DFT results

PET-OMat-S (machine-learned potential) run on InBSb₂ (No. 156) finished: elastic constant C44 = 20.20 GPa, Poisson's ratio (Hill average) = 0.348, Vickers hardness (empirical estimate) = 2.451 GPa, longitudinal speed of sound in a polycrystal = 3.424 km/s, transverse speed of sound in a polycrystal = 1.652 km/s, elastic Debye temperature = 187.2 K
DFT (PBEsol) run on La₂BiSb₃ (No. 39) finished: lattice constant a = 17.98 Å, lattice constant b = 6.383 Å, lattice constant c = 6.270 Å, density = 7.866 g/cm³, mean distance to the nearest neighbour = 3.098 Å, shortest distance from La to its first shell of neighbours = 3.218 Å
DFT (PBEsol) run on TaSbO₅ (No. 107) finished: mean electron mass = 0.92 electron masses
rev-vdW-DF2 run on Ga₂BiBr (No. 160) finished: hole mass (harmonic mean over directions) = 0.143 m_e
GW (G₀W₀@PBE) run on WSSe (No. 164) (remark: doubtful) finished: calculated band gap = 1.33 eV [expt.: WSSe (P3m1): optical gap 1.9 eV (film, 1 layer, 0 K, photoluminescence)]
r2SCAN+rVV10 run on ordered In₀.₅Ga₀.₅S (No. 186), at the lattice parameters of InGaSe₂ finished: calculated smallest direct gap = 0.863 eV
GFN1-xTB (tight binding) run on In₂GaN₃ (No. 8), uniaxial strain ∥ [001]: -1.2% finished: volume = 15.6 Å³ per atom
r2SCAN meta-GGA run on GaInO₃ (No. 155), uniaxial strain ∥ [0001]: -0.75% finished: mean electron mass = 0.21 electron masses
r2SCAN meta-GGA run on ordered Cd₀.₅Hg₀.₅S (No. 8), uniaxial strain ∥ [100]: +1% finished: hole mass (harmonic mean over directions) = 0.218 m_e, energy relative to the unstrained cell = 0.327 meV/atom, uniaxial stress, positive in tension = 0.466 GPa
r2SCAN meta-GGA run on Co₂Pd (No. 164), -3% (0001) biaxial strain finished: volume = 11.9 Å³ per atom
DFT (PBE) run on rock-salt RbCl finished: volume = 37.4 Å³ per atom [expt.: volume 35.63 Å³/atom (diffraction)]
PBEsol+D3(BJ) run on InGa₂P₃ (No. 156) finished: calculated band gap = 1.06 eV
r2SCAN meta-GGA run on YB3O6 (Ibam), +1.2% biaxial strain in the (100) plane finished: hole mass (harmonic mean over directions) = 2.184 m_e, energy relative to the unstrained cell = 3.565 meV/atom, mean in-plane stress, positive in tension = 4.741 GPa
PET-OMat-S (machine-learned potential) run on layered perovskite Sr₂TiO₄, pressure: 4 GPa finished: volume = 13.5 Å³ per atom [expt.: Sr2TiO4 (I4/mmm) at ambient pressure: volume 13.58 Å³/atom (diffraction)]
PET-MAD-S 1.6 (machine-learned potential) run on K₂LiVS₄ (No. 70), -1% (001) biaxial strain finished: volume = 25.4 Å³ per atom
DFT (PBE) run on SrCeCuO₄ (No. 107), pressure: 15 GPa (remark: doubtful) finished: density of states within about 0.2 eV of the Fermi level = 0.487 states/eV per atom
DFT-LDA run on BeZn3Hg3S7 (R3m) finished: hole mass (harmonic mean over directions) = 0.207 m_e
DFT (PBEsol) run on Fe₃CoPt₂ (No. 156) (remark: doubtful: the run may have ended in a false, metastable or unconverged electronic or spin state) finished: net moment = 1.27 μB per atom
DFT (PBE) run on BeAl₂O₄ (No. 62) finished: hole mass (harmonic mean over directions) = 1.135 m_e
DFT (PBEsol) run on KZnAs (No. 194) finished: volume = 25.9 Å³ per atom [expt.: volume 26.43 Å³/atom (diffraction)]
DFT (PBE) run on Pb₄Bi₂O₉ (No. 164) finished: calculated band gap = 0.00 eV
GFN1-xTB (tight binding) run on Ru (No. 225) finished: shear modulus (Hill average) = 148.6 GPa, Young's modulus (Hill average) = 362.1 GPa, energy relative to the hcp structure = 30.79 meV/atom, Poisson's ratio (Hill average) = 0.219, longitudinal speed of sound in a polycrystal = 5.877 km/s, transverse speed of sound in a polycrystal = 3.527 km/s [expt.: Ru (P63/mmc): shear modulus 172.6 GPa, Young's modulus 411.88 GPa, longitudinal speed of sound 6530 m/s; Ru (hcp, P63/mmc): Poisson's ratio 0.25, transverse speed of sound 3740 m/s, or 3.74 km/s]
GFN1-xTB (tight binding) run on WS₂, 2D form, biaxially strained in plane by -0.75% finished: lowest optical phonon at the zone centre (negative if imaginary) = 310.9 cm⁻¹
DFT (PBEsol) run on Pb2TiNbO6 (P4/mmm) finished: energy of formation = -2.27 eV per atom
PBE+D3 run on As2Se3, sheet, +0.8% biaxial strain in its plane finished: energy relative to the unstrained cell = 0.301 meV/atom, mean in-plane stress, positive in tension = 0.229 N/m
PET-OMat-S (machine-learned potential) run on RuCoNiSi₆ (No. 44) finished: bulk modulus = 163 GPa
PET-OMat-S (machine-learned potential) run on ReIrCu₂N₆ (No. 148), pressure: 8 GPa finished: volume = 10.1 Å³ per atom
PET-OMat-S (machine-learned potential) run on NbNiSi (F-43m) finished: bulk modulus = 181 GPa
PBE+U run on Cs₃KMn₂F₁₂ (No. 115) finished: net moment = 0.33 μB per atom
PET-OMat-S (machine-learned potential) run on rock-salt CrN (Fm-3m) (remark: not the ground state) finished: shear modulus (Hill average) = 136.0 GPa, Young's modulus (Hill average) = 332.9 GPa, elastic constant C11 = 452.9 GPa, elastic constant C12 = 74.39 GPa, elastic constant C44 = 108.8 GPa, Poisson's ratio (Hill average) = 0.223 [expt.: Young's modulus 400 GPa (B1-NaCl); CrN (Fm-3m): C11 540 GPa (film, X-ray diffraction strain analysis of a polycrystalline coating), Poisson's ratio 0.22 (film)]
AM05 run on rock-salt MgS (Fm-3m) finished: volume = 17.4 Å³ per atom [expt.: volume 17.61 Å³/atom (diffraction)]
DFT (PBE) run on rock-salt InN, uniaxial strain ∥ [001]: +0.8% (remark: without LO-TO splitting) finished: top optical phonon = 261 cm⁻¹ [expt.: InN (F-43m): highest zone-centre phonon 457 cm⁻¹ (film, Raman scattering)]